First-principles data

Calculations on Pb$_{4}$SSe$_{2}$Te (R3m) (at 6 GPa) with PBE0 yield a calculated energy band gap of 1.05 eV. With HSE, we obtain for PdGa (P2$_{1}$3) a calculated energy band gap of 0.00 eV. Calculations on Nb$_{2}$SeS (Pmm2) with PET-OMAD-S (machine-learned potential) yield a maximum zone-centre phonon frequency ω$_{max}$ of the modelled cell of 347.1 cm^-1 and an energy of mixing ΔE$_{mix}$ (reference states: NbS and NbSe, both in space group P$\bar{6}$m2) of 3.181 meV per atom. With PET-OMat-S (machine-learned potential), we obtain for NaAlTe$_{2}$ (C2) a formation enthalpy of -0.68 eV per atom. With GGA-PBEsol, we obtain for Ti$_{5}$NbRh$_{2}$ (P$\bar{4}$m2) a bulk modulus of 171 GPa. With GGA-PBEsol, we obtain for SrNiGe$_{3}$ (I4mm) a basal-plane ρλ of 14.00 10⁻¹⁶ Ω m², a c-axis resistivity–mean free path product of 20.32 10⁻¹⁶ Ω m², a Poisson's ratio ν$_{H}$ in the Hill approximation of 0.274, an aggregate compressional wave velocity V$_{P}$ of 4.728 km/s, a shear sound speed (polycrystalline) of 2.637 km/s and a Debye characteristic temperature from elastic data of 330.1 K. In the lab, MgGeO3 (C2/c) shows a volume of 10.88 Å³/atom (293 K, diffraction). With rev-vdW-DF2, we obtain for magnesium metagermanate (P2$_{1}$/m) an average volume per atom of 12.2 Å³/atom. With r²SCAN, we obtain for Ca$_{2}$RuIrGaSi (Pmm2) a lattice parameter a of 4.268 Å, a lattice constant b of 4.272 Å, a c of 6.793 Å, a calculated density of 6.319 g/cm3, a mean nearest-neighbor separation of 2.621 Å and a shortest Ca–neighbor distance in the first coordination shell of 2.986 Å. Calculations on IrCoGe$_{4}$ (P4/mmm) with PBEsol+DMFT yield a long-time d-shell moment in the paramagnet (maximum over sites) of 0.067 Bohr magnetons, a maximum equal-time d-shell moment of 1.334 Bohr magnetons and a quasiparticle mass renormalization of 1.100. With BEEF-vdW, we obtain for Heusler Ni$_{2}$MgSb a formation enthalpy of -0.25 eV per atom. Calculations on MnCo7 (P4/mmm) with r²SCAN yield a N(E) within ~0.4 eV of E$_{F}$ of 0.842 states/eV per atom, a spin polarization ratio near the Fermi energy of -61.87 % and a max. atomic spin moment m$_{s}$ of 3.637 Bohr magnetons. Calculations on Ba2CrSbSO5 (I4mm) with HSE yield an average volume per atom of 14.7 Å³/atom. With PET-OMAD-S (machine-learned potential), we obtain for Ag$_{2}$CuAsS$_{4}$ (I$\bar{4}$) an elastic stiffness constant C$_{44}$ of 23.22 GPa, a Poisson's ratio ν$_{H}$ in the Hill approximation of 0.390, an aggregate compressional wave velocity V$_{P}$ of 4.285 km/s, a shear sound speed (polycrystalline) of 1.822 km/s and a Debye characteristic temperature from elastic data of 224.8 K. Calculations on RaNiBr$_{6}$ (R$\bar{3}$m) with HSE yield an average volume per atom of 31.3 Å³/atom. Calculations on MoNi$_{2}$Al (P4/mmm) with r²SCAN yield an average volume per atom of 12.3 Å³/atom. With r²SCAN, we obtain for RbCdBiI$_{6}$ (P312) (at 1.5 GPa) an average volume per atom of 42.9 Å³/atom.